First-principles data

When CdMn3Se2Te2 [R3m] (at 0.5 GPa) is calculated with r²SCAN (remark: not the ground state), the largest local magnetic moment (spin contribution) is 4.455 Bohr magnetons.
We ran GGA-PBEsol on CsCrTe2 [R3m] and found that its largest local magnetic moment (spin contribution) is 3.077 Bohr magnetons, its magnetocrystalline anisotropy energy E_MCA (positive favors an easy axis) is 0.063 meV atom⁻¹, its MAE density (easy axis if positive) is 0.326 MJ/m³ and its orbital contribution to the magnetic moment of the most magnetic element is 0.036 Bohr magnetons.
When Sr4CrFeO6 [C2/m] (+1.6% uniaxial strain along [001]) is calculated with r²SCAN, the largest local magnetic moment (spin contribution) is 3.505 Bohr magnetons, the strain energy is 1.173 meV atom⁻¹ and the uniaxial tensile stress (negative in compression) is 1.865 GPa.
When C6H15Cl3CuN2O [Pna2_1] (at 0.5 GPa) is calculated with LDA (remark: doubtful: the run may have ended in a false, metastable or unconverged electronic or spin state), the largest local magnetic moment (spin contribution) is 0.000 Bohr magnetons.
We ran PBEsol+SOC on Na2Mn3Cl8 [R-3m] (spins parallel) and found that its largest local magnetic moment (spin contribution) is 4.427 Bohr magnetons and its highest atom-resolved orbital moment m_L in absolute value is 0.003 Bohr magnetons.
When KFe4F13 [I-4] is calculated with r²SCAN, the largest local magnetic moment (spin contribution) is 4.240 Bohr magnetons.
We ran HSE on Cr4Cu2CN [Pmm2] (+1.5% axial strain in the [001] direction) (remark: doubtful: the run may have ended in a false, metastable or unconverged electronic or spin state) and found that its largest local magnetic moment (spin contribution) is 0.065 Bohr magnetons.
When TlVS2O8 [C2/m] is calculated with r²SCAN, the largest local magnetic moment (spin contribution) is 1.860 Bohr magnetons.
When InNiF6 [R-3] (spins alternating (0001) planes) is calculated with HSE, the largest local magnetic moment (spin contribution) is 0.877 Bohr magnetons.
We ran PBE0 on NaPuCO5 [P6_3/mmc] ((11-20) biaxial strain, ε = +2.4%) and found that its largest local magnetic moment (spin contribution) is 2.433 Bohr magnetons.
We ran GGA-PBEsol on Rb2MoOCl5 [I4mm] (in the Cs2MoOCl5 lattice) and found that its largest local magnetic moment (spin contribution) is 0.809 Bohr magnetons.
When Tl2LiMnH6 [P-3m1] is calculated with HSE, the largest local magnetic moment (spin contribution) is 1.741 Bohr magnetons.
When BiNiO3 [Imma] is calculated with HSE, the largest local magnetic moment (spin contribution) is 1.225 Bohr magnetons. Experimentally, BiNiO3 (P-1) has an ordered moment of 1.76 μB (for Ni, 5 K, neutron powder diffraction).
When IrCr2SbO8 [Cmmm] (-0.75% axial strain in the [001] direction) is calculated with HSE (remark: doubtful), the largest local magnetic moment (spin contribution) is 2.793 Bohr magnetons.
When U4Te3O4 [I4/mmm] (+1.5% axial strain in the [001] direction) is calculated with GGA-PBEsol, the largest local magnetic moment (spin contribution) is 1.894 Bohr magnetons, the strain energy is 0.703 meV atom⁻¹ and the uniaxial tensile stress (negative in compression) is 0.781 GPa.
When Ti5FeSn2O [Cm] is calculated with HSE, the largest local magnetic moment (spin contribution) is 3.133 Bohr magnetons.
When alpha-NiMoO4 is calculated with HSE, the largest local magnetic moment (spin contribution) is 1.744 Bohr magnetons. As measured, it has an ordered moment of 1.62 μB (for Ni, 1.5 K, neutron powder diffraction).
We ran LDA on Cr2Al [P-3m1] (spins parallel) and found that its largest local magnetic moment (spin contribution) is 0.000 Bohr magnetons. Experimentally, Cr2Al (β, I4/mmm) has an ordered moment of 0.92 μB (for Cr, low-temperature limit).
We ran PBEsol+SOC on NiMoF6 [R-3] (+2.4% axial strain in the [0001] direction) and found that its largest local magnetic moment (spin contribution) is 1.517 Bohr magnetons and its highest atom-resolved orbital moment m_L in absolute value is 0.147 Bohr magnetons.
When La4CoPdN4 [Cmmm] is calculated with HSE03, the largest local magnetic moment (spin contribution) is 1.827 Bohr magnetons.
When SrMnBi2 [I-4m2] (at 1.5 GPa) is calculated with HSE, the largest local magnetic moment (spin contribution) is 4.297 Bohr magnetons. Experiment gives SrMnBi2 (I4/mmm) at ambient pressure an ordered moment of 3.75 μB (single crystal, for Mn, 10 K, single-crystal neutron diffraction).
When IrAuF6 [R-3] is calculated with LDA, the largest local magnetic moment (spin contribution) is 0.000 Bohr magnetons.
When BeMn3Te4 [P-4m2] (+1.5% axial strain in the [110] direction) is calculated with HSE, the largest local magnetic moment (spin contribution) is 4.471 Bohr magnetons.
When hexagonal CsVCl3 [P6_3/mmc] is calculated with PBEsol+SOC, the largest local magnetic moment (spin contribution) is 2.595 Bohr magnetons and the highest atom-resolved orbital moment m_L in absolute value is 0.035 Bohr magnetons. When it is measured, the ordered moment is 1.97 μB (for V, neutron diffraction).
We ran GGA-PBEsol on Mn2RhSe4 [C2/m] (parallel (FM) spin order) and found that its largest local magnetic moment (spin contribution) is 2.753 Bohr magnetons, its mean density of states in a window of roughly ±0.4 eV centred on E_F is 0.666 states/eV per atom and its spin polarization near the Fermi level is -21.18 %.
We ran GGA-PBEsol on Mg4MnCd3S4Te4 [Cm] (+3% uniaxial strain along [010]) and found that its largest local magnetic moment (spin contribution) is 4.218 Bohr magnetons, its strain energy is 3.009 meV atom⁻¹ and its uniaxial tensile stress (negative in compression) is 1.155 GPa.
When CuCrO2 [P63/mmc] is calculated with HSE, the largest local magnetic moment (spin contribution) is 2.892 Bohr magnetons. In experiments on CuCrO2 (R-3m), the ordered moment is 2.8 μB (for Cr, give or take 0.2, the largest moment of an elliptical helix, at 5 K, by neutron diffraction, on a single crystal).
When FeOCl [P2/c] (in the FeOBr lattice) is calculated with LDA+U, the largest local magnetic moment (spin contribution) is 3.996 Bohr magnetons.
We ran GGA-PBEsol on FePd3B4 [Pmm2] (120° spin-spiral state) and found that its largest local magnetic moment (spin contribution) is 1.278 Bohr magnetons.
When MnFe3Co [I4mm] is calculated with GGA-PBEsol, the largest local magnetic moment (spin contribution) is 2.537 Bohr magnetons.
We ran MN15-L on CrPt2In [P4/mmm] (+2.4% biaxial strain parallel to (001), zero out-of-plane strain) and found that its largest local magnetic moment (spin contribution) is 4.042 Bohr magnetons.
We ran HSE06+D3(BJ) on TiVHf2S8 [P-3m1] and found that its largest local magnetic moment (spin contribution) is 1.145 Bohr magnetons.